DFT-r2SCAN run on antiperovskite Co3InN (remark: without LO-TO splitting) finished: top optical phonon = 550 cm⁻¹
DFT-r2SCAN run on cubic Mo3Co3C in Fd-3m (remark: without LO-TO splitting) finished: top optical phonon = 658 cm⁻¹
r2SCAN+U run on tetragonal Sr3Co2O4Cl2 in I4/mmm (remark: without LO-TO splitting) finished: top optical phonon = 509 cm⁻¹
SCAN run on LiI in Fm-3m (remark: without LO-TO splitting) finished: top optical phonon = 124 cm⁻¹ [lab value: LiI (Fm-3m): highest zone-centre phonon = 144 cm⁻¹ (film, far-infrared transmission)]
DFT-r2SCAN run on cubic Co21Sn2B6 in Fm-3m (remark: without LO-TO splitting) finished: top optical phonon = 566 cm⁻¹
MS2 run on NaCl-type stannous telluride (remark: without LO-TO splitting) finished: top optical phonon = 29 cm⁻¹ [lab value: zone-centre TO phonon = 3.2 meV (rock salt, 4 K)]